We ran HSE06 on diamond-cubic Ge [Fd-3m] and found that its calculated Eg^dir is 0.72 eV, its calculated band-gap energy (incl. SOC) is 0.61 eV, its volumetric mass density is 5.26 g/cm^3 and its energy above the convex hull of competing phases is -2 meV/atom. Measurements on Ge (Fd-3m) find a density of 5.33 g/cm³ (300 K, intrinsic).
When LiAgGa2S4 [Pc] is calculated with HSE06, the calculated Eg^dir is 3.28 eV and the calculated band-gap energy (incl. SOC) is 3.27 eV.
We ran r2SCAN+rVV10 on Tl3BiTe [P21/m] and found that its bulk modulus K is 24 GPa.
We ran HSE06 on Cu3SiS4 [Pmn21] and found that its formation energy from the elements is -0.5 eV per atom.
When MgZnGe [P4/nmm] is calculated with r2SCAN, the formation energy from the elements is -0.1 eV per atom.
We ran an optimally tuned hybrid with spin-orbit coupling on Y2SiO4(CO3) [P-1] and found that its calculated band gap Eg is 8.4 eV.
We ran r2SCAN on MnCo8 [I4/mmm] and found that its elastic shear modulus is 81 GPa and its Young modulus is 214 GPa.
When fluorite-type CoSi2(111) [Fm-3m] is calculated with RPBE (remark: on (111), N next to Si, H to Co), the Ea(NH3(g) dissociative adsorption, RPBE) is 0.57 eV, the activation barrier Ea for NH3(ads) dissociation calculated with the RPBE functional is 0.91 eV and the ETS for NH3 dissociation in RPBE is 0.57 eV.
We ran r2SCAN+D4 on Ta2NbTe6 [C2/m] and found that its area-normalized exfoliation energy is 21.9 meV/Å² and its exfoliation energy without dispersion correction is 8.78 meV/Å².
We ran r2SCAN on Hf7Nb(P2O7)8 [P1] and found that its formation energy from the elements is -2.8 eV per atom.
When Ti2CdN [P63/mmc] is calculated with r2SCAN, the magnetic moment per atom is 0.0 μB/atom.
When δ-HfN is calculated with r2SCAN, at 300 K with vibrations, the equilibrium volume at 300 K (r2SCAN + phonons) is 11.69 A^3/atom. In the lab, HfN (Fm-3m) shows a volume of 11.53 Å³/atom (diffraction).